Simulation summary

- Bi2Sn2S5 (space group No. 164): r2SCAN+rVV10 cell volume per atom 25 Å^3/atom
- KNO3 phase IV (space group Pnma): r2SCAN+rVV10 cell volume per atom 15 Å^3/atom; vs expt.: volume 15.96 Å³/atom (298 K, diffraction)
- In5SnSb3Te (space group P1): r2SCAN+rVV10 cell volume per atom 35 Å^3/atom
- Pr2ThS5 (space group No. 62): r2SCAN cell volume per atom 24 Å^3/atom
- Sc3NbPd12 (space group P4/mmm): r2SCAN cell volume per atom 16 Å^3/atom
- Cr2TiS4 (space group No. 12): r2SCAN cell volume per atom 18 Å^3/atom
- AgGe2Te3 (space group No. 71): r2SCAN+rVV10 cell volume per atom 25 Å^3/atom
- BaPt6P2 (space group No. 205): r2SCAN cell volume per atom 18 Å^3/atom
- ordered ZrGe0.25Si0.75 (space group No. 11): r2SCAN cell volume per atom 18 Å^3/atom
- SnSe3 (space group No. 11): optB86b-vdW cell volume per atom 28 Å^3/atom
- Ca10(PO4)6S (space group No. 147): r2SCAN cell volume per atom 13 Å^3/atom
- Pd2GaSe (space group No. 11), non-spin-polarized: r2SCAN cell volume per atom 17 Å^3/atom
- CaSn(AsO4)2 (space group No. 12): r2SCAN cell volume per atom 14 Å^3/atom
- NiGeSb (space group No. 14): r2SCAN+rVV10 cell volume per atom 18 Å^3/atom
- V5Ru2Os (space group No. 139): r2SCAN+rVV10 cell volume per atom 13 Å^3/atom
- monoclinic lanthanum niobate: r2SCAN+rVV10 cell volume per atom 14 Å^3/atom; vs expt.: volume 13.85 Å³/atom (diffraction)
- Cs2Cd3Te4 (space group No. 72): r2SCAN+rVV10 cell volume per atom 38 Å^3/atom; vs expt.: volume 37.08 Å³/atom (diffraction)
- ScGa2S4 (space group R-3m): r2SCAN+rVV10 cell volume per atom 21 Å^3/atom
- Ba3Pt4In4 (space group No. 217): r2SCAN cell volume per atom 27 Å^3/atom
- CoAl5 (space group No. 140): r2SCAN cell volume per atom 15 Å^3/atom
- HfSe (space group No. 187): r2SCAN cell volume per atom 19 Å^3/atom
- Nd2Pd2O5 (space group No. 84): r2SCANh cell volume per atom 13 Å^3/atom
- YMnW2O8 (space group No. 2): r2SCAN+U cell volume per atom 12 Å^3/atom
- Rh2MnAl (space group Fm-3m): r2SCAN cell volume per atom 14 Å^3/atom
- CuCd2GaS4 (space group No. 8): r2SCAN cell volume per atom 23 Å^3/atom
- CaVO2 (space group R-3m): r2SCAN cell volume per atom 11 Å^3/atom
- Ca3Ir2O9 (space group No. 167): r2SCAN cell volume per atom 12 Å^3/atom
- SrGeN (space group No. 129): r2SCAN cell volume per atom 19 Å^3/atom
- PaPd12In3 (space group No. 123): r2SCAN cell volume per atom 16 Å^3/atom
- KNiSbO4 (space group No. 8): r2SCAN+U cell volume per atom 14 Å^3/atom
- KLiTe (space group No. 129): rev-vdW-DF2 cell volume per atom 29 Å^3/atom; vs expt.: volume 30.12 Å³/atom (diffraction)
- Y3Ni4Ga4 (space group No. 217): r2SCAN cell volume per atom 17 Å^3/atom